Computed values

DFT-PBEsol run on orthorhombic Na2GaI3 in Immm, no. 71 finished: formation energy from the elements = -1.09 eV/atom
DFT-r2SCAN run on D019 WIr3 finished: lattice parameter a = 5.508 Å, cell parameter along the c axis = 4.398 Å, density = 21.86 g/cm³, mean nearest-neighbour (NN) spacing = 2.713 Å; vs experiment: a = 5.499, c = 4.394 Å (powder, time-of-flight neutron diffraction)
DFT-r2SCAN run on hexagonal Ca3Al4Zn2 in P-62m, no. 189 finished: V/N = 21.6 A^3/atom
DFT-r2SCAN run on trigonal AgHg2Cu3 in P-3m1, no. 164 finished: lowest optical-branch frequency at the BZ center (negative for an imaginary mode) = 50.48 cm^-1
DFT-HSE06 run on gamma-silicon nitride finished: lowest optical-branch frequency at the BZ center (negative for an imaginary mode) = 323.1 cm^-1
DFT-HSE06 run on trigonal RuRh2 in P-3m1, no. 164 finished: density of states within about 0.2 eV of the Fermi energy = 0.826 states/eV per atom, average electron speed at the Fermi level = 6.935 10⁵ m/s
DFT-HSE06 run on hexagonal RbScO2 in P6_3/mmc, no. 194, uniaxially strained by +2% along [1-100] finished: calculated E_g (direct) = 5.492 eV, ΔE vs. the undeformed cell = 3.560 meV atom⁻¹, σ (uniaxial, tension positive) = 3.855 GPa
DFT-PBEsol run on trigonal Ca2Cu3 in P-3m1, no. 164 finished: density of states within about 0.2 eV of the Fermi energy = 0.555 states/eV per atom, direction-averaged ω_p = 5.136 eV, ω_p (basal plane) = 5.438 eV, c-axis unscreened plasma energy = 4.473 eV, (ρλ)_avg over directions = 12.38 10⁻¹⁶ Ω m², ρλ figure of merit for basal-plane transport = 11.37 10⁻¹⁶ Ω m²